DFT results

We ran HSE06 on LiCuSiS3 (space group C2221) and found that its atomic volume is 18.5 Å³ per atom.
In experiments on GeS (Pnma), the smallest direct gap is 1.59 eV (single crystal, 295 K, photoreflectance) and the band gap is 1.8 eV (300 K). When orthorhombic germanium monosulfide is calculated with HSE06, the theoretical smallest direct band-gap energy E_g,dir is 1.58 eV and the theoretical fundamental gap including spin–orbit effects is 1.01 eV.
When a (02-21) slab of Th3As3Te (space group R3c) is calculated with r²SCAN (remark: on the As side of (02−21), N next to Th, H to As and Th), the r2SCAN NH3* dissociation barrier is 0.95 eV, the E_TS for NH3 dissociation in r2SCAN is -0.21 eV and the r2SCAN dissociative adsorption energy of NH3 (adjacent fragments) is -1.10 eV.
When Cs12Ag5CuGeTa5Te5S19 (space group P1) is calculated with r²SCAN+rVV10, the shear modulus is 6 GPa and the Young's modulus E is 16 GPa.
We ran r²SCAN on BaLaZr3Os2SnS (space group P4/nmm) and found that its atomic volume is 25.2 Å³ per atom.
We ran r²SCAN+rVV10 on AcS (space group Fm-3m) and found that its E_f is -2.33 eV per atom.
We ran r²SCAN on a (13-1) slab of AgAu2Al3O6 (space group C2/m) and found that its surface energy is 1.00 J m-2.
When a (101) slab of Ag47S24I (space group P2/m) is calculated with r²SCAN, the surface energy is 0.25 J m-2.
We ran r²SCAN on a (111) slab of TaRuSi (space group Pnma) and found that its surface energy is 2.60 J m-2.
We ran r²SCAN on K2MgTe2 (space group Ibam) and found that its atomic volume is 37.9 Å³ per atom.
We ran r²SCAN on Mg8FeGa8Al7O32 (space group C2) and found that its calculated density is 4.60 g/cm3, its ΔE vs. competing phases is 6 meV atom⁻¹ and its cohesive energy per atom is 5.56 eV per atom.
We ran LDA on ZrAuIn (space group F-43m) and found that its calculated density is 10.37 g/cm3 and its ΔE vs. competing phases is -26 meV atom⁻¹.
We ran r²SCAN on Y8P3S4 (space group C2/m) and found that its atomic volume is 23.0 Å³ per atom.
We ran r²SCAN on Mn2FeRh4Sb (space group I41/amd) and found that its bulk elastic modulus is 191 GPa.
When Sc6Ti6Ta4C15 (space group Im-3m) is calculated with r²SCAN, the shear modulus is 175 GPa and the Young's modulus E is 419 GPa.
We ran HSEsol on Mg7Cd8SnSi16P32 (space group P2) and found that its atomic volume is 20.7 Å³ per atom.
When silver nickelate (space group P21/m) is calculated with r²SCAN, the E_f is -0.76 eV per atom.
We ran HSE06, as a correction to r²SCAN+rVV10 on a (121) slab of KBa2AsO (space group Pnma) (remark: about 0.3 eV less on a face of like energy) and found that its ionisation energy (IE) of the most stable crystal face calculated with HSE06 is 2.05 eV and its electron affinity χ calculated with HSE06 is 0.67 eV.
We ran r²SCAN+rVV10 on a (332) slab of Ga4Al5Sb9 (space group I-4m2) and found that its surface energy is 0.73 J m-2.
We ran HSEsol on CuIn27As27I (space group R3) and found that its calculated density is 5.70 g/cm3 and its ΔE vs. competing phases is 26 meV atom⁻¹.
We ran LDA on Zr6Al4N3 (space group Cmcm) and found that its atomic volume is 15.0 Å³ per atom.
We ran r²SCAN on Be2GaPN4 (space group Pnma) and found that its hole effective mass in the heaviest direction is 2.32 m_0, its splitting between the top two valence bands at the VBM is 0.06 eV, its minimum splitting between the top two valence bands near the VBM is 0.00 eV and its magnitude of the exchange splitting of the valence band edge is 0.00 eV.
In the lab, Ca2Sb2O7 (Fd-3m) shows a volume of 12.27 Å³/atom (diffraction). We ran HSE06 on calcium pyroantimonate (space group P3121) and found that its atomic volume is 12.6 Å³ per atom.
When Cu5O (space group I4/mmm) is calculated with r²SCAN, the shear modulus is 33 GPa and the Young's modulus E is 87 GPa.